DFT results

When Sr7AgTi6Ir2O24 (space group P1) is calculated with hybrid DFT (HSE06), the volumetric mass density is 6.23 g/cc and the formation energy ΔE_cp relative to the most competing phases is 31 meV per atom. We ran DFT (r2SCAN) on Ba3MgIr2O9 (space group P63/mmc) and found that its shear modulus G is 59 GPa and its tensile modulus is 152 GPa. When BaFeF4 (space group Cmc21, No. 36) is calculated with DFT (r2SCAN), the calculated electronic band gap is 1.40 eV. We ran hybrid DFT (HSE06) on Sc16Ge15VO56 (space group R-3m, No. 166) and found that its calculated electronic band gap is 3.52 eV. We ran DFT (r2SCAN) on a (01-12)-oriented surface of SrAl2As2O7 (space group R32, No. 155) and found that its specific surface energy is 0.96 J m-2. We ran the study of adsorption in HSE06 (starting from r²SCAN's structures) on a (110)-oriented surface of Ga2SnTe (space group I-42d, No. 122) (remark: at this coverage) and found that its E_ad of H using HSE06 is 0.16 eV. When Li18Ta17TcO36 (space group Cm, No. 8) (without spin polarization) is calculated with DFT (r2SCAN), the volume is 9.5 Å^3/atom. We ran DFT (r2SCAN) on Fe5Ga3Ge2 (space group C2/m, No. 12) and found that its volume is 13.1 Å^3/atom. We ran r²SCAN+rVV10 on LiAgV2O4F4 (space group P2/c, No. 13) and found that its shear modulus G is 32 GPa and its tensile modulus is 84 GPa. We ran r²SCAN+rVV10 on BiCu3Se4 (space group I-42m, No. 121) and found that its formation energy per atom is -0.21 eV per atom. We ran DFT (r2SCAN) on Rb2CdO2 (space group Pbcn, No. 60) and found that its shear modulus G is 14 GPa and its tensile modulus is 38 GPa. We ran RPBE on a (10-14)-oriented surface of ErPdAs (space group P63/mmc, No. 194) and found that its RPBE molecular adsorption energy of N2 is -0.20 eV. We ran DFT (r2SCAN) on scheelite SrWO4 (space group I41/a, No. 88) and found that its shear modulus G is 36 GPa and its tensile modulus is 92 GPa. When InIr2O6 (space group P21/m, No. 11) is calculated with SCAN, the maximum atomic magnetic moment μ_max is 0.20 μB, the magnetization is 0.00 T and the magnetic energy difference ΔE = E_other − E_FM (lowest-energy other order) is -5 meV per magnetic atom. We ran DFT (PBEsol) on Au2Ga (space group Cmc21, No. 36) and found that its shear modulus G is 36 GPa and its tensile modulus is 98 GPa. We ran r²SCAN+rVV10 on BaCrF5 (space group P212121, No. 19) and found that its compression modulus is 59 GPa. We ran hybrid DFT (HSE06) on GaSiO3 (space group I41/a, No. 88) and found that its calculated minimum vertical gap between the valence and conduction bands is 4.40 eV. When BaVN2 (space group P4/nmm, No. 129) is calculated with DFT (r2SCAN), the maximum atomic magnetic moment μ_max is 0.65 μB, the magnetization is 0.00 T and the magnetic energy difference ΔE = E_other − E_FM (lowest-energy other order) is -16 meV per magnetic atom. We ran DFT (r2SCAN) on W2AlB2 (space group Cmmm) and found that its net spin moment is 0.00 μ_B/atom. When the (010) surface of Cu2SnTe3 (space group Cc) is calculated with r²SCAN+rVV10, the specific surface energy is 0.50 J m-2. When Cs2SiS3 (space group C2/m, No. 12) is calculated with DFT (r2SCAN), the net spin moment is 0.00 μ_B/atom. When NbSi (space group Cmcm, No. 63) is calculated with r²SCAN+rVV10, the volume is 15.3 Å^3/atom. We ran PBE0 on zircon-type NdCrO4 (remark: 4f moments left out) and found that its maximum atomic magnetic moment μ_max is 0.74 μB, its magnetization is 0.00 T and its magnetic energy difference ΔE = E_other − E_FM (lowest-energy other order) is -17 meV per magnetic atom. In the lab, it shows an ordered moment of 0.66 μB (for Cr, at 2 K, by neutron diffraction, on a powder). We ran DFT (r2SCAN) on a neutral missing N atom (VN) in Ba2W2N5 (space group C2/m, No. 12) (N-rich conditions) and found that its formation enthalpy is 2.08 eV. We ran DFT (r2SCAN) on MgSe2O5 (space group Pbcn, No. 60) and found that its volumetric mass density is 4.06 g/cc, its formation energy ΔE_cp relative to the most competing phases is -31 meV per atom and its cohesive energy is 4.04 eV per atom. We ran r²SCAN+U+rVV10 on In2MoO6 (space group P42/mnm, No. 136) and found that its volumetric mass density is 6.37 g/cc and its formation energy ΔE_cp relative to the most competing phases is 41 meV per atom. When NbNiSi (space group Pnma) is calculated with r²SCAN+rVV10, the compression modulus is 226 GPa. We ran r²SCAN+rVV10 on CoCr3Te8 (space group C2/m, No. 12) and found that its exfoliation energy excluding the vdW contribution is 11.1 meV Å⁻². When SrSi7P10 (space group P1, No. 1) is calculated with hybrid DFT (HSE06), the calculated electronic band gap is 1.36 eV. We ran DFT (r2SCAN) on Ti3SiN (space group Cmcm, No. 63) and found that its volumetric mass density is 4.74 g/cc, its formation energy ΔE_cp relative to the most competing phases is -38 meV per atom, its cohesive energy is 5.99 eV per atom and its DOS at E_F is 0.46 per eV per atom. We ran r²SCAN+rVV10 on LaPS (space group Pnma, No. 62) and found that its net spin moment is 0.00 μ_B/atom. When Al35GeAs36 (space group P-3m1, No. 164) is calculated with DFT (r2SCAN), the net spin moment is 0.00 μ_B/atom.